First-principles data

1. Li3Ba2NbN4 (space group #15), (001) surface plane, 9.6 Å film: PBEsol calculated E_g 1.77 eV
2. MgAcReO6 (space group #149), (11-20) surface plane, 7.9 Å film: HSE06 calculated E_g 2.24 eV
3. Zn7Al (space group #139), (100) surface plane, 3.9 Å film: HISS calculated E_g 0.00 eV
4. CaIr2B2 (space group #70), (010) surface plane, 6.9 Å film: vdW-DF-cx calculated E_g 0.00 eV
5. Cr3W3Pt2 (space group #155): r²SCAN calculated E_g 0.00 eV
6. Sc2RuCo (space group P4/mmm), (110) surface, 8.8 Å film: HISS calculated E_g 0.00 eV
7. Mn4PSb3 (space group Pm): PBEsol+DMFT calculated E_g 0.00 eV
8. MgMnRhPt, (110) thin film, about 9 Å thick, with Cd for the outermost Mg: PBEsol+DMFT calculated E_g 0.00 eV
9. RhPt3 (space group R-3m), (11-20) surface, 8.2 Å film: r²SCAN calculated E_g 0.00 eV
10. Nb8Ni (space group #139), (110) surface plane, 13.5 Å film: r2SCAN+rVV10 calculated E_g 0.00 eV
11. NiCu4Al2 (space group #8), (010) surface plane, 5.4 Å film: r²SCAN calculated E_g 0.00 eV
12. Na3LaCl6 (space group #148), (11-20) surface plane, 14.0 Å film: r2SCAN+D3(BJ) calculated E_g 4.21 eV
13. TlFeSe2 (space group C2/m), (100) surface, 5.1 Å film: HSE06 (remark: doubtful) calculated E_g 0.24 eV; vs experiment: bulk TlFeSe2 (C2/m): band gap = 0.68 eV (electrical conductivity vs temperature)
14. V3Mo4 (space group #139): r2SCAN+SOC calculated E_g 0.00 eV
15. Ca2MgIn6, (10-10) film, about 11 Å thick (on the ordered crystal's own axes), with Ga for the outermost In: HSE06 calculated E_g 0.00 eV
16. CsNaSb (space group #139), (100) surface plane, 8.2 Å film: HSE06 calculated E_g 0.00 eV
17. Mn16SiGe (space group C2/m): HSE06 calculated E_g 0.00 eV
18. Hf2Sn, (001) thin film, about 14 Å thick, with Zr for the outermost Hf: TM calculated E_g 0.00 eV
19. HgZnSe2, (100) thin film, about 11 Å thick ({10-10} on the underlying hexagonal axes), with Te for the outermost Se: HSEsol calculated E_g 1.17 eV
20. Cs2CdGeTe4 (space group #121), (100) surface plane, 18.0 Å film: HSE06 calculated E_g 1.80 eV
21. Cu2ZnGeTe4 (space group #121): HSE06 calculated E_g 0.39 eV
22. Sc5Ga2N7 (space group #12), (001) surface plane, 13.7 Å film: HSE06 calculated E_g 2.17 eV
23. Ti3Sb (space group #221): OFR2 calculated E_g 0.00 eV; vs experiment: Ti3Sb (Pm-3n): band gap = 0 eV (a metal, no gap)
24. Zr3N (space group #167), (10-10) surface plane, 8.1 Å film: HSEsol calculated E_g 0.00 eV
25. CaAg2Ga (space group R-3m): HSE06 calculated E_g 0.00 eV
26. Co (space group #191), (0001) surface plane, 5.6 Å film: HISS calculated E_g 0.00 eV; vs experiment: bulk Co (P63/mmc): band gap = 0 eV (a metal, no gap)
27. K2S2O5 (space group P21/m): PBEsol calculated E_g 3.33 eV
28. Ta2ReS5Se (space group #8), nanosheet, 1 layer: HSE06+D3(BJ) calculated E_g 0.00 eV
29. CrPd8 (space group #139), (100) surface plane, 12.3 Å film: r²SCAN (remark: not the ground state) calculated E_g 0.00 eV
30. Ag3Cu7 (space group P4mm): LDA calculated E_g 0.00 eV
31. Co5Ga4Al (space group #123), (101) surface plane, 5.6 Å film: HSE06 calculated E_g 0.00 eV
32. Li2NbF6 (space group #162), (10-10) surface plane, 17.1 Å film: HSE06 calculated E_g 0.00 eV